First-principles data

Compound, Space group, Case, Theory, Remark, Result, lab value
CuPt-ordered GaInP2, -, -, GFN1-xTB (tight binding), without LO-TO splitting, maximum zone-center phonon frequency (no LO-TO splitting) 344 cm-1, "GaInP2 (alloy, F-43m): highest zone-centre phonon = 372 cm⁻¹ (infrared transmission)"
S8TaW3, "Pmm2, No. 25", at 8 GPa, PBE+D3(BJ), -, electronic DOS in a window of about ±0.4 eV centered on the Fermi energy 0.217 states/eV per atom, -
O6Si2Sn, "C222, No. 21", -, GGA-PBEsol, -, mean atomic volume 16.3 Å3/atom, -
Zn4GeSiO8, I-4, -, LDA, -, mean atomic volume 11.2 Å3/atom, -
h-boron nitride, "P6_3/mmc, No. 194", ε_biax = -2% in the (0001) plane, rev-vdW-DF2, -, mean atomic volume 8.5 Å3/atom, unstrained BN (P63/mmc): volume = 9.04 Å³/atom (diffraction)
Cl6PRbSn2, "P4/mmm, No. 123", ε_biax = -1.2% in the (100) plane, GGA-PBEsol, -, theoretical electronic band gap 0.00 eV, -
BaHf2O6Sr, "P4/mmm, No. 123", -, GGA-PBE, -, mean atomic volume 14.6 Å3/atom, -
HfNbO4, "Cmmm, No. 65", -, WC, -, theoretical electronic band gap 0.00 eV, -
K6NbPSe8, "R3, No. 146", -, PET-MAD-S 1.6 (machine-learned potential), -, lowest zone-center optical phonon frequency (negative if imaginary) 18.87 cm-1, -
α-germanium monotelluride, -, -, GGA-PBEsol, -, compression modulus 53 GPa, bulk modulus = 35 GPa (synchrotron powder XRD in a diamond anvil cell)
sodium octafluoroprotactinate(V) (Na3PaF8), "I4/mmm, No. 139", [001] axis strained uniaxially by +2.4%, r2SCAN+rVV10, -, theoretical electronic band gap 4.94 eV, -
BaHfS3, P63/mmc, -, MACE-MPA-0 (machine-learned potential), -, E_form -1.79 eV/atom, -